Compound & Symmetry & System & Functional & Remark & Volume [Å³ per atom] & experiment \\
\hline
lithium carbide (LiC) & Immm & (001) biaxial strain, ε = +2% & PBE & - & 12.2 & unstrained LiC (Immm): volume 11.99 Å³/atom (diffraction) \\
BP & P6_3/mmc & - & PBEsol & - & 10.1 & BP (F-43m): volume 11.77 Å³/atom (diffraction) \\
In2AsSb & P-4m2 & at 1.5 GPa & RPBE & - & 33.4 & - \\
Ni-Au-Sn compound NiAuSn8 & C222 & - & r²SCAN & - & 24.1 & - \\
yttrium scandium indium nitride (YScIn2N4) & Pmm2 & uniaxially strained by +1.6% along [100] & PET-OMat-S (machine-learned potential) & - & 13.2 & - \\
Ru & Fm-3m & - & r²SCAN & - & 13.6 & Ru (P63/mmc): volume 13.55 Å³/atom (diffraction) \\
platinum palladium ruthenium silicide (PtPd2RuSi4) & Pm & - & PBE & - & 14.7 & - \\
ZrSi3O8 & P-4m2 & (001) biaxial strain, ε = -1.5% & PET-OMAD-S+D3(BJ) (machine-learned potential) & - & 19.7 & - \\
strontium titanium oxide (SrTiO3) & P6_3/mmc & (0001) biaxial strain, ε = +3.6% & rigid-ion Morse (force field) & - & 13.3 & unstrained SrTiO3 (Pm-3m): volume 11.91 Å³/atom (diffraction) \\
Ag2CdIn & Pmm2 & - & SevenNet-l3i5 (machine-learned potential) & - & 20.2 & - \\
AgTaP2 & R-3m & at 2.5 GPa & PBEsol & - & 16.1 & - \\
magnesium nickel iron oxide (MgNiFe4O8) & R3m & (0001) biaxial strain, ε = -1.6% & MACE-MPA-0 (machine-learned potential) & not the ground state & 11.0 & - \\
Sn3SeTe2 & C2/m & - & PBEsol & - & 29.4 & - \\
Ti-Ga-Pb compound Ti6GaPb & P-6m2 & uniaxially strained by +1% along [11-20] & PET-OMat-S (machine-learned potential) & - & 17.6 & - \\
SiC & P6_3/mmc & - & WC & - & 8.5 & SiC (24-layer polytype, R3m): volume 10.37 Å³/atom (diffraction) \\
La2FeAlO6 & R-3 & -3% biaxial strain in the (0001) plane & SevenNet-l3i5 (machine-learned potential) & - & 11.2 & - \\
barium manganese oxide (BaMnO3) & R3m & (0001) biaxial strain, ε = +3% & PET-OMat-S (machine-learned potential) & - & 14.4 & unstrained BaMnO3 (P63/mmc): volume 13.03 Å³/atom (diffraction) \\
lithium indium gallium arsenide (Li4In2GaAs) & R-3m & uniaxially strained by +1.6% along [11-20] & SevenNet-0 (machine-learned potential) & - & 17.9 & - \\
strontium iron tantalum oxide (Sr2FeTaO6) & P4/mmm & uniaxially strained by +0.8% along [100] & PBEsol & doubtful & 12.4 & unstrained Sr2FeTaO6 (P21/c): volume 12.57 Å³/atom (diffraction) \\
Ti-Cd-Pb compound Ti2CdPb & Pmmm & (001) biaxial strain, ε = -1.5% & PET-OMAD-S (machine-learned potential) & - & 18.7 & - \\
barium tin sulfide (Ba3SnS4) & Pm-3m & - & r²SCAN & - & 31.6 & - \\
CaF2-type NiSi2 & - & (110) biaxial strain, ε = +3% & PBEsol & - & 13.5 & unstrained NiSi2 (Fm-3m): volume 13.17 Å³/atom (diffraction) \\
L12 AuAg3 & - & - & AM05 & - & 16.5 & - \\
A15 Nb3Au & - & uniaxially strained by -3% along [111] & r²SCAN & - & 17.6 & unstrained Nb3Au (Pm-3n): volume 17.66 Å³/atom (diffraction) \\
FeSi-type RhSn & - & uniaxially strained by +1% along [110] & PBEsol & doubtful: the pseudopotential, basis or grid may have caused an error & 17.9 & unstrained RhSn (P213): volume 16.90 Å³/atom (diffraction) \\
Y4O4SeTe & C2/m & - & PBE+D3(BJ) & - & 18.0 & - \\
NbW2Mo2 & Cm & +3.6% biaxial strain in the (001) plane & PET-MAD-S 1.6 (machine-learned potential) & - & 17.0 & - \\
WNiSi & Amm2 & at 12 GPa & PET-OMAD-S (machine-learned potential) & - & 11.7 & - \\
barium tungsten fluoride (BaWF6) & Fm-3m & - & PBE & - & 24.2 & - \\
potassium lanthanum titanium oxide (KLaTi2O6) & Pmm2 & - & PBE & - & 12.3 & - \\
GaAlNP & P3m1 & uniaxially strained by +1% along [0001] & LDA & - & 14.9 & - \\
CsGaOSe & Pmm2 & at 4 GPa & r²SCAN+D4 & - & 23.3 & - \\